When C4H8Cl2N8Zn (space group P21/c) (at 6 GPa) is calculated with r2SCAN+D3(BJ), the atomic volume is 9.3 A^3/atom. Experimentally, C4H8Cl2N8Zn (P21/c) at ambient pressure has a volume of 12.12 Å³/atom (293 K, diffraction).